Crystal & Space group & Case & Method & Remark & Result & measured \\
\hline
Bi2STe2 & R3m, No. 160 & under an applied pressure of 1.5 GPa & LDA & - & theoretical minimum direct band gap 0.358 eV & Bi2STe2 (R-3m) at ambient pressure: band gap 0.22 eV (polycrystal, from the Seebeck coefficient against temperature) \\
ordered Ge0.5Si2.5N4 & Pm, No. 6 & +2% axial strain in the [010] direction & PBE+D2 & - & theoretical minimum direct band gap 3.947 eV & - \\
Au & Im-3m, No. 229 & - & r²SCAN & - & volume 18 Å³ per atom & Au (Fm-3m): volume 16.96 Å³/atom (diffraction) \\
ordered AlTe0.5Se0.5 & R3m, No. 160 & - & MACE-MPA-0+D3(BJ) (machine-learned potential) & - & bulk modulus B 30 GPa & - \\
M'-YTaO4 & P2/c & -1.5% biaxial strain in the (001) plane & MACE-MPA-0 (machine-learned potential) & - & volume 12 Å³ per atom & unstrained YTaO4 (P2/c): volume 12.25 Å³/atom (diffraction) \\
TaS2 & R-3m, No. 166 & under biaxial strain of -0.5% in the (0001) plane & vdW-DF-C09 & - & density of states within about 0.2 eV of the Fermi energy 0.471 states/eV per atom; strain energy 0.547 meV atom⁻¹; average in-plane stress (tensile positive) -1.052 GPa & - \\
Li2VSe2 & Fmm2, No. 42 & - & GGA-PBEsol & - & a-axis length 8.146 Å; cell length b 8.422 Å; cell parameter along the c axis 11.76 Å; ρ_calc 3.666 g/cm³; average nearest-neighbor distance 2.510 Å; shortest bond length from V to its first coordination sphere 2.482 Å & - \\
TaWCo4 & P-6m2, No. 187 & - & WC & - & density of states within about 0.4 eV of the Fermi energy 1.456 states/eV per atom & - \\
Ba2BiTaO6 & I4/m, No. 87 & - & LDA & - & directionally averaged hole effective mass (harmonic mean) 0.400 mₑ & - \\
Y2MnCoO6 & P-6m2 & -2% biaxial strain in the (11-20) plane & r²SCAN & not the ground state; doubtful: the cells may differ in a second way, such as a distortion that only some of them made, so their differences needn't come from the stated change & density of states within about 0.2 eV of the Fermi energy 0.108 states/eV per atom; degree of spin polarisation around EF 35.45 %; largest on-site spin moment 3.165 Bohr magnetons & - \\
AuReO4 & I41/a, No. 88 & - & PBEsol+U & - & average electron effective mass 0.55 mₑ & - \\
KNaMg2As2 & P4mm & +1.5% biaxial strain in the (100) plane & GGA-PBEsol & doubtful & directionally averaged hole effective mass (harmonic mean) 0.279 mₑ & - \\
Cs4Ni2O5 & C2/c & - & PBE+U & - & largest on-site spin moment 1.970 Bohr magnetons & - \\
Sc4AlN5 & R-3m & +1% biaxial strain in the (0001) plane & GGA-PBE & - & a-axis length 3.174 Å; cell parameter along the c axis 38.17 Å; ρ_calc 4.143 g/cm³; average nearest-neighbor distance 2.221 Å; shortest bond length from Sc to its first coordination sphere 2.249 Å; maximum first-shell bond length around scandium 2.253 Å & - \\
delta-NbN & - & - & GGA-PBEsol & - & density of states within about 0.2 eV of the Fermi energy 0.479 states/eV per atom; average electron speed at the Fermi level 8.446 10⁵ m/s & - \\
Sc5AlN6 & C2/m, No. 12 & under biaxial strain of -2% in the (001) plane & GGA-PBE & - & maximum first-shell bond length around scandium 2.308 Å; out-of-plane strain normal to (001) 1.109 % & - \\
ordered Mg0.6Zn0.4O & R-3m, No. 166 & -3% axial strain in the [1-100] direction & PBE0+D4 & - & theoretical bandgap energy 5.0 eV & - \\
ordered Sn0.3Si0.7 & R3m, No. 160 & under biaxial strain of -3% in the (0001) plane, other dimensions fixed & GGA-PBE & - & density of states within about 0.2 eV of the Fermi energy 0.089 states/eV per atom & - \\
NaAu2 & Fd-3m & at 5 GPa & GGA-PBE & - & volume 20 Å³ per atom & NaAu2 (Fd-3m) at ambient pressure: volume 20.16 Å³/atom (diffraction) \\
CsRbZrF6 & P-3m1 & P-3m1 order with 0% unlike pairs & PET-MAD-S 1.6 (machine-learned potential) & - & volume 18 Å³ per atom & - \\
KBa3Ru2O9 & P63/mmc, No. 194 & - & r²SCAN & - & largest on-site spin moment 1.179 Bohr magnetons & - \\
WReSe4 & - & isolated sheet & r²SCAN & - & work function 4.9 eV & - \\
ordered W0.375Mo0.625N & P-3m1, No. 164 & - & TPSS & doubtful: it includes the strain energy of another functional's geometry & total energy with respect to the Cm-ordered phase 2.891 meV atom⁻¹ & - \\
MgAgCu & Imma & - & PET-MAD-S 1.6 (machine-learned potential) & - & E_form -0.1 eV per atom & - \\
LaLuAl2O6 & Pm & - & r²SCAN & - & ρ_calc 6.369 g/cm³; average nearest-neighbor distance 1.939 Å; a-axis length 5.879 Å; cell length b 3.266 Å; cell parameter along the c axis 6.350 Å; ∠(a, c) of the conventional cell 97.33 degrees & - \\
Os2CdZn4Ga & R-3m, No. 166 & under an applied pressure of 4 GPa & LDA & - & volume 14 Å³ per atom & - \\
ordered Ga0.875Al0.125As & Cm, No. 8 & under biaxial strain of -2% in the (100) plane & HSE06@PBE & - & theoretical bandgap energy 1.1 eV & - \\
Hf2Nb3SiCN3 & Imm2 & - & GGA-PBE & - & volume 13 Å³ per atom & - \\
Li2CuO2 & C2/c, No. 15 & - & PBE+D3(BJ) & doubtful: it includes the strain energy of another functional's geometry & total energy with respect to the Immm-ordered phase 195.8 meV atom⁻¹ & - \\
Ti3Hf2C2N3 & I4/mmm, No. 139 & under biaxial strain of +2.4% in the (001) plane & LAK & - & density of states within about 0.2 eV of the Fermi energy 0.361 states/eV per atom; strain energy 20.42 meV atom⁻¹; average in-plane stress (tensile positive) 12.28 GPa & - \\
AgCuF4 & P21/c, No. 14 & - & PET-OMat-S+D3(BJ) (machine-learned potential) & - & volume 13 Å³ per atom & - \\
Ru3PtRh2 & P3m1, No. 156 & under biaxial strain of -2% in the (0001) plane & GGA-PBEsol & - & total DOS at the Fermi energy 1.147 states/eV per atom & - \\